## Hf3Re2N (100) surface (space group P4132, No. 213)
r2SCAN results
E_surf: 2.51 J/m2

## Y17MnGa5HfO36 (space group Cm, No. 8)
r2SCAN results
elastic shear modulus: 69 GPa
Young's modulus (Y): 180 GPa

## Ta2C (10-10) surface (space group P63/mmc, No. 194)
r2SCAN results
work function φ: 4.82 eV

## Bi2Ge3O9 (space group P63/m, No. 176)
r2SCAN+rVV10 results
V/N: 14.7 Å3/atom
experiment: volume 14.86 Å³/atom (diffraction)

## CaTe (space group F-43m)
r2SCAN results
volumetric mass density: 3.14 g cm⁻³
E_coh: 3.82 eV per atom
experiment: CaTe (B1, Fm-3m): density 4.33 g/cm³; CaTe (Fm-3m): cohesive energy 662 kJ/mol, or 3.43 eV per atom (heats of formation)

## BaTi6O13 (100) surface (space group P-1, No. 2)
r2SCAN results
E_vac − E_VBM: 7.37 eV

## MgFeO2 (space group I41/amd, No. 141)
r2SCAN results
bulk modulus B: 174 GPa

## TmAgSi (space group P-62m, No. 189)
r2SCAN results
remark: 4f levels left out
computed E_g: 0.00 eV

## Ba24RhN7F24 (100) surface (space group Cm, No. 8)
r2SCAN results
E_surf: 0.27 J/m2

## YTi5Pt5AuSnGe5 (space group Pmm2, No. 25)
r2SCAN results
heat of formation: -0.90 eV per atom

## Re2O7 (space group P21/m)
r2SCAN results
net magnetization: 0.00 μB/atom

## ordered Mg0.2Zn0.8Co2Si (space group I4/m, No. 87)
r2SCAN results
volumetric mass density: 7.73 g cm⁻³
energy relative to the most stable decomposition products: 42 meV atom⁻¹
E_coh: 4.15 eV per atom
density of states at the Fermi level: 0.30 per eV per atom

## Mg2CdO3 (space group P-3m1, No. 164)
r2SCAN results
V/N: 10.5 Å3/atom

## Ag24OS7Br8 (001) surface (space group P-1, No. 2)
r2SCAN results
E_surf: 0.17 J/m2

## Sc4Ti3WN8 (space group R-3m, No. 166)
PBEsol results
elastic shear modulus: 184 GPa
Young's modulus (Y): 450 GPa

## ScHf3P2S4 (space group R-3m, No. 166)
r2SCAN+rVV10 results
computed E_g: 0.00 eV